First-principles data

At the MS2 level, TiB (titanium monoboride) [Pnma] shows an E_form of -0.84 eV atom⁻¹. In the lab, it shows a formation enthalpy of -160.25 kJ/mol (298 K). At the HSE level, Li2WO6Te [P21/c] shows a calculated smallest direct gap of 4.94 eV. According to revPBE, CrOCl (chromium(III) oxide chloride) [Pmmn] (remark: it relaxed far from the starting structure; from a calculation that gave no moduli) has an elastic stiffness constant C11 of 122 GPa, an elastic stiffness constant C12 of 23.9 GPa, an elastic stiffness constant C13 of 0.1 GPa, an elastic stiffness constant C33 of 0.4 GPa, an elastic stiffness constant C44 of 0.1 GPa and an elastic stiffness constant C66 of 41.4 GPa. At the LAK level, eskolaite (chromium sesquioxide) (remark: in its own antiferromagnetic order) shows a net magnetic moment μ of 0.00 μB/atom. At the DD-RSH-CAM level, B1 lead monosulfide (on the r2SCAN+rVV10 structure) shows a calculated smallest direct gap of 0.57 eV. When it is measured, the smallest direct gap is 0.41 eV (rocksalt, 300 K). At the AM05 level, CsCuS6 [P-1] (remark: it relaxed far from the starting structure) shows an a of 7.433 Å, a lattice constant b of 14.975 Å, a cell parameter along the c axis of 11.235 Å, a unit cell angle ∠(b, c) of 79.28 °, a beta of 83.44 ° and an interaxial angle gamma of 80.50 °. At the revPBE level, Cd12Ge17B8O58 [P-4] shows an E_form of -1.53 eV atom⁻¹. According to rev-vdW-DF2, strontianite (strontium carbonate) has a V/N of 12.9 Å³/atom. When it is measured, the volume is 12.76 Å³/atom (diffraction). At the AM05 level, B1 muriate of potash shows a longitudinal sound speed of 3.78 km s⁻¹, a transverse acoustic velocity of 2.17 km s⁻¹ and a characteristic Debye temperature Θ of 223 K. As measured, KCl (Fm-3m) has a longitudinal speed of sound of 3.945 km/s (rock salt, 295 K, Hill average from single-crystal elastic constants, ultrasonic pulse), a transverse speed of sound of 2.178 km/s (NaCl structure, polycrystal, derived from elastic constants and density, VRH average) and a Debye temperature of 230 K (low-temperature value). At the r²SCAN+rVV10 level, rhombohedral Sb2Te3 [R-3m] shows a bulk modulus K of 31 GPa. Experiment gives it a bulk modulus of 36.1 GPa (alpha, rhombohedral, powder, equation of state from earlier experiments). At the GGA-PBEsol level, Ca2Mg5Si8O22(OH)2 [C2/m] (remark: of the electrons alone, at long wavelengths) shows a RI of 1.67 and a birefringence Δn of 0.0363. When it is measured, the refractive index is 1.622 (tremolite, single crystal, at 589 nm, mean of the principal indices) and the size of the birefringence is 0.027 (tremolite). According to LDA, VMgLiO4 [Cmcm] has an electronic dielectric constant of 3.69. According to HSEsol, SnSr2S3F2 [Pnma] has an E_form of -2.34 eV atom⁻¹. According to GGA-PBEsol, sylvanite AuAgTe4 has an E_form of -0.07 eV atom⁻¹. At the r²SCAN+D3 level, olivine-type Cd2GeO4 [Pnma] shows an E_form of -1.59 eV atom⁻¹. At the BLYP level, beta-sodium ferrite (remark: in its own antiferromagnetic order) shows a net magnetic moment μ of 0.00 μB/atom. Measurements on NaFeO2 (R-3m) find a saturation moment per atom of 1.25 μB (in a saturating field, pulsed-field magnetization to 25 T). At the PBE+D3 level, CsGeB3O7 [Pna21] shows a V/N of 13.9 Å³/atom. Experiment gives CsGeB3O7 (Pna21) a volume of 13.69 Å³/atom (293 K, diffraction). At the BEEF-vdW level, TiOBr [Pmmn] shows an a of 3.538 Å, a lattice constant b of 3.856 Å and a cell parameter along the c axis of 8.894 Å. In the lab, it shows a = 3.485 Å (short in-plane axis, on the paper's own axes). According to HSE06+D3, AgAsSe2 [R-3m] has an a of 3.825 Å and a cell parameter along the c axis of 19.255 Å. As measured, it has a = 3.915, c = 20.376 Å (diffraction). According to B3LYP, CuB2O4 (copper(II) metaborate) [I-42d] has an E_form of -2.13 eV atom⁻¹. At the r²SCAN+rVV10 level, LiGdF4 (lithium gadolinium tetrafluoride) [I41/a] (remark: in its own antiferromagnetic order) shows a net magnetic moment μ of 0.00 μB/atom. According to RPBE, AlCl3 (aluminium trichloride) [C2/m] has an a of 6.127 Å, a lattice constant b of 10.611 Å, a cell parameter along the c axis of 7.490 Å and a beta of 104.92 °. Experimentally, AlCl3 (C2/m) has a = 5.914, b = 10.234, c = 6.148 Å (diffraction structure refinement, on the paper's own axes). At the B3LYP level, monoclinic copper germanium sulphide shows an isotropic shear modulus of 33.8 GPa, an E_iso of 85.8 GPa, a Poisson's ratio (polycrystalline average) of 0.268, an elastic stiffness constant C11 of 115 GPa, an elastic stiffness constant C12 of 36.9 GPa and an elastic stiffness constant C13 of 29.9 GPa. At the GGA-PBEsol level, bcc elemental tantalum shows a longitudinal sound speed of 4.20 km s⁻¹, a transverse acoustic velocity of 2.01 km s⁻¹ and a characteristic Debye temperature Θ of 258 K. Experimentally, it has a longitudinal speed of sound of 4.19 km/s (polycrystal, ambient reference value in a shock-compression study), a transverse speed of sound of 2.031 km/s (298 K, quasi-isotropic) and a Debye temperature of 245 K (representative value). According to vdW-DF3-opt2, spinel mercury thiochromite has a V/N of 19.2 Å³/atom. At the GGA-PBE level, rutile iron difluoride [P42/mnm] shows a calculated smallest direct gap of 0.42 eV. According to PBE0, Cs2Cd3Te4 [Ibam] has a calculated bandgap energy of 3.06 eV. In the lab, it shows a band gap of 2.45 eV (single crystal, direct, undoped). According to r²SCAN+D4, Ba3NiSb2O9 [P63mc] has an a of 5.783 Å and a cell parameter along the c axis of 14.310 Å. In the lab, Ba3NiSb2O9 (P63mc) shows a = 5.837, c = 14.392 Å (hexagonal elpasolite, X-ray diffraction). At the BLYP level, Magnéli phase V5O9 [P-1] shows a net magnetic moment μ of 0.50 μB/atom. At the r²SCAN level, ReB4 (rhenium tetraboride) [P63/mmc] shows an elastic stiffness constant C33 of 1059 GPa, an elastic stiffness constant C44 of 191 GPa and an elastic stiffness constant C66 of 238 GPa. At the r²SCAN+D3 level, rock-salt ytterbium(II) sulfide [Fm-3m] shows a bulk modulus K of 71 GPa. Measurements on it find a bulk modulus of 72 GPa (298 K). According to LC-ωPBE, 1T-zirconium disulphide (on the r2SCAN+rVV10 structure) has a calculated bandgap energy of 6.33 eV. In experiments on it, the band gap is 1.7 eV (1T).